Computed values

| Formula | Space group | System | Functional | Result | experiment |
|---|---|---|---|---|---|
| delafossite CuScO2 | R-3m | temperature: 300, bands: hse06, carriers: holes, doping: 19 | derived from HSE06 and from r²SCAN's bands fitted to HSE06's (with spin-orbit coupling) | computed band gap with spin-orbit coupling 3.62 eV | optical gap = 3.88 eV (3-layer polytype, powder, UV-vis absorption spectra) |
| LuCuCd2Se4 | P3m1 | temperature: 300, bands: hse06, carriers: electrons, doping: 19 | derived from HSE06 and from r²SCAN's bands fitted to HSE06's (with spin-orbit coupling) | computed band gap with spin-orbit coupling 1.50 eV | - |
| BeKB2N3 | Cmcm | temperature: 300, bands: hse06, carriers: holes, doping: 19 | derived from HSE06 and from r²SCAN's bands fitted to HSE06's (with spin-orbit coupling) | computed band gap with spin-orbit coupling 2.91 eV | - |
| Li3InAl4Te8 | P-4 | - | HSE06 | computed band gap with spin-orbit coupling 1.05 eV | - |
| AlZn2CuS4 | I-42m | temperature: 300, bands: hse06, carriers: holes, doping: 19 | derived from HSE06 and from r²SCAN's bands fitted to HSE06's (with spin-orbit coupling) | computed band gap with spin-orbit coupling 3.01 eV | - |
| BeLi6O4 | P42/nmc | temperature: 300, bands: hse06, carriers: holes, doping: 19 | derived from HSE06 and from r²SCAN's bands fitted to HSE06's (with spin-orbit coupling) | computed band gap with spin-orbit coupling 7.14 eV | - |
| Au2BrCl | Pmma | temperature: 300, carriers: holes, doping: 19 | derived from HSE06 and from r²SCAN's bands with HSE06's correction to the gap (with spin-orbit coupling) | computed band gap with spin-orbit coupling 2.51 eV | - |
| Nb6K7SbO21 | R-3m | - | HSE06 | computed band gap with spin-orbit coupling 3.08 eV | - |
| PtRbCsC2 | P3m1 | temperature: 300, carriers: holes, doping: 19 | r²SCAN's bands with HSE06's correction to the gap (with spin-orbit coupling) | computed band gap with spin-orbit coupling 1.71 eV | - |
| Au3AgSe2 | R-3m | gap: HSE06, wavelength: 589, thickness: 500 | HSE06 (with r²SCAN's spin-orbit coupling added) | computed band gap with spin-orbit coupling 1.40 eV; computed excess of the least direct gap over the band gap with spin-orbit coupling 0.41 eV | - |
| Mg5Ca7Te4O24 | R3 | - | HSE06 | computed band gap with spin-orbit coupling 4.67 eV | - |
| Mg2SrN2 | P-3m1 | - | derived from HSE06 and from r²SCAN's bands with HSE06's correction to the gap (with spin-orbit coupling) | computed band gap with spin-orbit coupling 2.95 eV | - |
| InY3Sb4O16 | P2 | temperature: 300, carriers: electrons, doping: 19 | r²SCAN's bands with HSE06's correction to the gap (with spin-orbit coupling) | computed band gap with spin-orbit coupling 4.05 eV | - |
| La2O2Te | I4/mmm | temperature: 300, carriers: holes, doping: 19 | r²SCAN's bands with HSE06's correction to the gap (with spin-orbit coupling) | computed band gap with spin-orbit coupling 2.57 eV | - |
| HfBa2S4 | I4/mmm | gap: HSE06, wavelength: 589, thickness: 500 | HSE06 (with r²SCAN's spin-orbit coupling added) | computed band gap with spin-orbit coupling 1.62 eV; computed excess of the least direct gap over the band gap with spin-orbit coupling 0.09 eV | - |
| AlCuTeSe | Pmm2 | temperature: 300, carriers: holes, doping: 19 | derived from HSE06 and from r²SCAN's bands with HSE06's correction to the gap (with spin-orbit coupling) | computed band gap with spin-orbit coupling 1.29 eV | - |